Na$_{2}$HgSiS$_{2}$Se$_{2}$ (Fmm2) / PET-OMAD-S (machine-learned potential) / E$_{f}$ -0.7 eV atom⁻¹
RbCu$_{3}$SSe (P3m1) / r2SCAN (remark: without LO-TO splitting) / top zone-centre optical mode 407 cm⁻¹
AuAg$_{4}$In (Pm) / r2SCAN / V/N 18 Å³ per atom
Mg4RhCu (P4/mmm) / PBEsol / in-plane ρλ product 12.14 10⁻¹⁶ Ω m² / product of resistivity and electron mean free path along the c direction 15.14 10⁻¹⁶ Ω m² / isotropic Poisson ratio (VRH) 0.253 / longitudinal wave velocity of the polycrystalline aggregate 5.183 km/s / transverse sound velocity v$_{t}$ of the polycrystalline aggregate 2.981 km/s / Debye temperature from elastic constants 383.5 K
GeTiO$_{4}$ (Pmmm), using the GeSiO$_{4}$ cell parameters / PBEsol / calculated direct gap E$_{g}$,dir 1.726 eV
Bi2S2Se (R-3m), +1.6% uniaxial strain along [1-100], other dimensions held / r2SCAN+D3(BJ) / E$_{strained}$ − E$_{unstrained}$ 1.911 meV atom⁻¹ / longitudinal stress in uniaxial tension (+) or compression (−) 1.395 GPa
Nb$_{2}$Mo$_{4}$RuPt (Pmmm) / HSE06 (remark: doubtful: it includes the strain energy of another functional's geometry) / E$_{f}$ -0.1 eV atom⁻¹
FrCsKLaI$_{6}$ (F$\bar{4}$3m) / PBEsol (remark: doubtful: the cell and its end members may not have kept one structure) / alloy formation enthalpy from the Fm$\bar{3}$m parent compounds Fr$_{2}$KLaI$_{6}$ and Cs$_{2}$KLaI$_{6}$ 0.001 meV atom⁻¹
B$_{2}$CO (I$\bar{4}$2d), 10 GPa / PBEsol / lowest optical-branch frequency at the BZ center (negative for an imaginary mode) 451.5 cm⁻¹ / average electronic part of the relative permittivity 5.105 / long-wavelength refractive index n$_{∞}$ averaged over polarisation directions 2.260 / optical anisotropy Δn (n$_{e}$ − n$_{o}$) 0.019
LaAlB$_{2}$O$_{6}$ (R$\bar{3}$) / PBEsol / compression modulus 160 GPa
SrCa$_{3}$Te$_{3}$S (Amm2) / r2SCAN / orientationally averaged effective hole mass (harmonic average) 0.427 mₑ / max. Γ phonon freq. (computed cell) 236.2 cm⁻¹ / alloy formation enthalpy from the Cmmm parent compounds SrCa$_{3}$S$_{4}$ and SrCa$_{3}$Te$_{4}$ 43.73 meV atom⁻¹
LiCu3TiTe4 (P-43m), +4.5% biaxial strain in the (111) plane, other dimensions held / HLE16 / calculated direct gap E$_{g}$,dir 1.288 eV
Na$_{2}$Ca$_{2}$AsP (P$\bar{4}$m2) / MN15-L / calculated E$_{g}$ 1.7 eV
Rb$_{2}$CaCl$_{2}$I$_{2}$ (I4/mmm) / PBEsol / ε$_{s}$ 8
CaIrPtSi$_{2}$ (I$\bar{4}$m2) / MACE-MPA-0 (machine-learned potential) (remark: without LO-TO splitting) / top zone-centre optical mode 378 cm⁻¹
TaTiRu6 (P4/mmm) / r2SCAN+SOC / density of electronic states g(E) within roughly 0.2 eV on either side of the Fermi level 1.142 states/eV per atom
Sr$_{2}$Ru$_{4}$GaGeAs$_{2}$ (Amm2) / r2SCAN / density of electronic states g(E) within roughly 0.4 eV on either side of the Fermi level 0.470 states/eV per atom / max. Γ phonon freq. (computed cell) 279.1 cm⁻¹ / alloy formation enthalpy from the I4mm parent compounds SrRu$_{2}$GeAs and SrRu$_{2}$GaAs -1.638 meV atom⁻¹
W5Ti3 (P-4m2) / PBEsol / compression modulus 235 GPa
beryllium oxide (P6$_{3}$/m) / PET-OMAD-S (machine-learned potential) / compression modulus 169 GPa [experimental value: BeO (P63mc): bulk modulus = 220.1 GPa (298 K, isothermal)]
SrAgIn$_{2}$Ge (I4mm) / MS-B86bl / density of electronic states g(E) within roughly 0.2 eV on either side of the Fermi level 0.248 states/eV per atom
famatinite Cu3SbS4 (I-42m), +2% uniaxial strain along [100] / r2SCAN (remark: without LO-TO splitting) / top zone-centre optical mode 313 cm⁻¹ [experimental value: Cu3SbS4 (I-42m): highest zone-centre phonon = 344 cm⁻¹ (film, Raman)]
VW2MoSi8 (P4/mmm) / PBEsol / ρ(300 K) 24 μΩ-cm
tetradymite-type Bi$_{2}$Te$_{2}$Se, +3% uniaxial strain parallel to [1$\bar{1}$00] / evGW@r2SCAN / calculated E$_{g}$ 0.5 eV [experimental value: unstrained Bi2Te2Se (kawazulite, rhombohedral tetradymite-type, R-3m): band gap = 0.3 eV (single crystal, 295 K, infrared reflectance with Kramers-Kronig analysis)]
HfSiGe$_{2}$O$_{8}$ (P2/m) / PBEsol / lowest optical-branch frequency at the BZ center (negative for an imaginary mode) 116.9 cm⁻¹ / average electronic part of the relative permittivity 4.471 / direction-averaged lattice contribution to the thermal conductivity at 300 K 17.94 W/mK / average lattice thermal conductivity of the isotopically pure crystal at 300 K 18.23 W/mK / long-wavelength refractive index n$_{∞}$ averaged over polarisation directions 2.115